Simulation summary

With DFT (LDA), we obtain for PbGeMo2Te6 [R3, rhombohedral] (+2% biaxial strain in the (0001) plane) a magnetic moment per atom of 0.39 μB per atom.

With DFT-r2SCAN, we obtain for Mo4BCP2 [P-3m1, trigonal] an average volume per atom of 12.8 A^3/atom.

With rev-vdW-DF2, we obtain for Sc3B5N8 [Pmm2, orthorhombic] an average volume per atom of 9.9 A^3/atom.

Calculations on ordered In0.5Ga0.5P0.5As0.5 [P-4m2, tetragonal] with DFT (LDA) yield an average volume per atom of 23.5 A^3/atom.

Calculations on ordered TiS1.5Se0.5 [P-3m1, trigonal] with DFT (LDA) yield a near-Fermi-level density of states (DOS, window half-width ≈ 0.4 eV) of 0.274 states/eV per atom.

With mBJ, we obtain for ScInGa2O6 [R3] (at 6 GPa) a calculated band gap of 5.06 eV.

Calculations on CrVN2 [I4mm, tetragonal] with DFT-PBEsol yield a formation energy per atom of -0.57 eV atom⁻¹.

With RPBE, we obtain for fluorite-type PtGa2 a near-Fermi-level density of states (DOS, window half-width ≈ 0.2 eV) of 0.437 states/eV per atom and an average vF of 9.408 10⁵ m/s.

With PET-OMAD-S (machine-learned potential), we obtain for gamma-CuTi-type ZrAg (-0.5% biaxial strain in the (100) plane) an E(ε) − E(0) of 0.215 meV atom⁻¹ and an average in-plane stress (tensile positive) of -0.424 GPa.

Calculations on B1 HfN (+2.4% biaxial strain in the (111) plane) with DFT-PBE (remark: doubtful) yield an E(ε) − E(0) of 17.19 meV atom⁻¹.

With EAM (force field), we obtain for NiCu2Al2 [R3m, rhombohedral] (remark: doubtful: it relaxed to a cell whose proportions differ from the given one's by over 8%) a lowest q = 0 optical phonon frequency ν_opt (minus sign if imaginary) of 47.71 cm^-1.

Calculations on calcite-type InBO3 with MACE-MPA-0 (machine-learned potential) (remark: without LO-TO splitting) yield a highest-frequency Γ mode without LO–TO splitting of 1171 cm^-1.

With HSE06@PBE, we obtain for 4H-SiC [P63mc] (-0.75% biaxial strain in the (0001) plane) a calculated band gap of 3.13 eV. Experimentally, unstrained SiC (4H, P63mc) has a band gap of 3.26 eV (below 5 K).

Calculations on Ga4P2AsSb [P-42m] with DFT-HSE06 yield a calculated lowest direct band-gap energy E_dir of 0.798 eV.

With SevenNet-0 (machine-learned potential), we obtain for CaSO4 [Pmn21, orthorhombic] a formation energy per atom of -2.22 eV atom⁻¹. As measured, CaSO4 (Cmcm) has a formation enthalpy of -1432.7 kJ/mol, or -2.4748 eV/atom (298 K).

Calculations on NaNbF3 [Pm-3m, cubic] (at 12 GPa) with DFT-r2SCAN yield a near-Fermi-level density of states (DOS, window half-width ≈ 0.2 eV) of 0.976 states/eV per atom.

Calculations on MgCr4Se8 [R3m, rhombohedral] with DFT (LDA) yield a near-Fermi-level density of states (DOS, window half-width ≈ 0.4 eV) of 0.464 states/eV per atom, a spin polarization near the Fermi level of 75.47 % and a largest local magnetic moment (spin contribution) of 2.687 μB.

Calculations on HgCd2S2Se [P3m1, trigonal] (+3% shear strain between [0001] and [11-20]) with DFT-PBEsol yield an average distance from each atom to its closest neighbor of 2.552 Å, a shortest bond length from S to its first coordination sphere of 2.535 Å and a distance from sulfur to the furthest atom in its first coordination sphere of 2.548 Å.

With PBE+U, we obtain for La3Co5ZrO14 [P1] a largest local magnetic moment (spin contribution) of 3.000 μB.

With DFT-PBEsol, we obtain for antiperovskite Li3OCl (+2.25% biaxial strain in the (111) plane) (remark: without LO-TO splitting) a highest-frequency Γ mode without LO–TO splitting of 531 cm^-1.

Calculations on CaCu2O2 [I41/amd, tetragonal] (-0.8% uniaxial strain along [110]) with DFT-PBE yield an average volume per atom of 13.5 A^3/atom.

Calculations on m-HfO2 (+3% uniaxial strain along [010], other dimensions held) with DFT-PBE yield an average electron effective mass of 1.28 mₑ.

Calculations on Zn3O4 [Fd-3m, cubic] (-1.2% biaxial strain in the (111) plane) with MACE-MPA-0 (machine-learned potential) yield an average volume per atom of 10.9 A^3/atom.

With EAM (force field), we obtain for hcp Cu [P63/mmc] (+2% biaxial strain in the (0001) plane) an average volume per atom of 12.1 A^3/atom. In the lab, unstrained Cu (Fm-3m) shows a volume of 11.58 Å³/atom (diffraction).

Calculations on ordered Ba0.5Sr0.5TiO3 [Fm-3m, cubic] with DFT-PBEsol yield a calculated lowest direct band-gap energy E_dir of 1.767 eV. Experimentally, Ba0.5Sr0.5TiO3 (alloy, Pm-3m) has a smallest direct gap of 3.96 eV (film, optical transmittance).

Calculations on MnCo [P4/mmm] (-1% biaxial strain in the (110) plane) with LDA (VWN) (remark: doubtful: it includes the strain energy of another functional's geometry) yield an E(ε) − E(0) of -2.188 meV atom⁻¹.

With PET-OMAD-S (machine-learned potential), we obtain for ordered HgS0.5Se0.5 [Cm, monoclinic] (remark: without LO-TO splitting) a highest-frequency Γ mode without LO–TO splitting of 263 cm^-1.

Calculations on Sr2PbMoO6 [Fm-3m, cubic] (at 4.5 GPa) with PET-OMat-S (machine-learned potential) yield an average volume per atom of 15.2 A^3/atom.

With DFT-PBEsol, we obtain for L12 YAl3 [Pm-3m] (remark: without LO-TO splitting) a highest-frequency Γ mode without LO–TO splitting of 299 cm^-1.

Calculations on γ-Si3N4 (-0.75% biaxial strain in the (001) plane) with non-SCC DFTB (tight binding) yield an average volume per atom of 9.4 A^3/atom. Measurements on unstrained Si3N4 (P63/m) find a volume of 10.39 Å³/atom (150 K, diffraction).

Calculations on ordered Sn1.5Ge0.5C [P3m1, trigonal] with DFT-PBEsol yield an average volume per atom of 19.5 A^3/atom.

With DFT-HSE06, we obtain for ordered Si0.5Ge0.5 [R-3m, rhombohedral] (+2% biaxial strain in the (0001) plane, other dimensions held) a calculated band gap of 0.78 eV. As measured, Si0.5Ge0.5 (alloy, amorphous) has an optical gap of 1.45 eV (film, hydrogenated a-Si,Ge:H, about 50 at.% Ge, glow discharge, Tauc plot).